First-principles data

With r2SCAN meta-GGA, we obtain for Sr6Te5Se (C2/m) a static dielectric constant ε$_0$ of 10.7. Calculations on orthorhombic ordered Ba$_{0.5}$Sr$_{2.5}$SiO$_5$ (Fmm2, orthorhombic) (-2.4% (001) biaxial strain) with r2SCAN meta-GGA yield a static dielectric constant ε$_0$ of 17.8. With DFT (PBEsol), we obtain for In2Ga2Al3N7 (R3m) (remark: doubtful) a static dielectric constant ε$_0$ of 11.0. With DFT (PBEsol), we obtain for rhombohedral NaScBi$_2$O$_6$ (R3, rhombohedral) (-1.5% (0001) biaxial strain) (remark: doubtful) a static dielectric constant ε$_0$ of 21.3. With DFT (PBEsol), we obtain for monoclinic CaGa$_2$O$_4$ (P2$_1$, monoclinic) a static dielectric constant ε$_0$ of 10.7. As measured, CaGa2O4 (phase not stated) has a static permittivity of 10.6 (ceramic, at microwave frequency, sintered at 1275 C). Calculations on tetragonal Ti$_3$Pt$_3$Ge$_2$Pb (I$\bar{4}$m2, tetragonal) with r2SCAN meta-GGA (remark: doubtful) yield a static dielectric constant ε$_0$ of 24.6. With DFT (PBEsol), we obtain for Si5Ge (P21) a static dielectric constant ε$_0$ of 26.3. With r2SCAN meta-GGA, we obtain for Ga4CO4 (I-4) a static dielectric constant ε$_0$ of 7.8. Calculations on trigonal Al$_6$As$_5$Sb (P3m1, trigonal) with DFT (PBEsol) (remark: doubtful) yield a static dielectric constant ε$_0$ of 12.0. With DFT (PBEsol), we obtain for tetragonal Na$_2$AuH$_5$ (I4mm, tetragonal) a static dielectric constant ε$_0$ of 8.4. With DFT (PBEsol), we obtain for tetragonal Cs$_2$Ca$_2$SbBi (P4mm, tetragonal) a static dielectric constant ε$_0$ of 11.5. With r2SCAN meta-GGA, we obtain for Ag2TlBiCl6 (R3) (+1% biaxial strain in the (0001) plane) a static dielectric constant ε$_0$ of 13.7. Calculations on orthorhombic YTaN$_2$O (Ima2, orthorhombic) with r2SCAN meta-GGA yield a static dielectric constant ε$_0$ of 129.4. With r2SCAN meta-GGA, we obtain for monoclinic NaO$_2$Cl (C2/c, monoclinic) ([001] axis strained by +1%, remaining dimensions unchanged) a static dielectric constant ε$_0$ of 4.5. With DFT-LDA, we obtain for hexagonal LiF (P6$_3$/mmc, hexagonal) a static dielectric constant ε$_0$ of 5.6. Experimentally, LiF (Fm-3m) has a static permittivity of 9 (298 K). With r2SCAN meta-GGA, we obtain for triclinic Na$_3$InI$_2$Cl$_4$ (P$\bar{1}$, triclinic) a static dielectric constant ε$_0$ of 8.4. With DFT (PBEsol), we obtain for monoclinic ordered Ba$_{0.5}$Sr$_{1.5}$MgAs$_{0.5}$P$_{1.5}$ (Cm, monoclinic) (remark: doubtful) a static dielectric constant ε$_0$ of 15.8. With DFT (PBEsol), we obtain for Al4PAsSb2 (Pmm2) (remark: doubtful) a static dielectric constant ε$_0$ of 12.5. Calculations on trigonal Ga$_4$Al$_2$As$_3$P$_3$ (P3m1, trigonal) with DFT (PBEsol) (remark: doubtful) yield a static dielectric constant ε$_0$ of 12.6. Calculations on KIrO2 (P63/mmc) with DFT (PBEsol) yield a static dielectric constant ε$_0$ of 9.3. With r2SCAN meta-GGA, we obtain for β-Ge$_3$N$_4$ (P6$_3$/m, hexagonal) a static dielectric constant ε$_0$ of 9.3. When Ge3N4 (phase not stated) is measured, the static permittivity is 6.5 (film). With r2SCAN meta-GGA, we obtain for rutile GeO2 (P42/mnm) (+1% uniaxial strain along [110]) a static dielectric constant ε$_0$ of 13.3. When unstrained GeO2 (P42/mnm) is measured, the static permittivity is 14.5 (single crystal, in the basal plane, infrared reflectance). Calculations on GaNbO4 (F-43m) with DFT (PBEsol) yield a static dielectric constant ε$_0$ of 4.2. Calculations on Au2Sc2SeS3 (Cm) with DFT (PBEsol) (remark: doubtful) yield a static dielectric constant ε$_0$ of 12.1.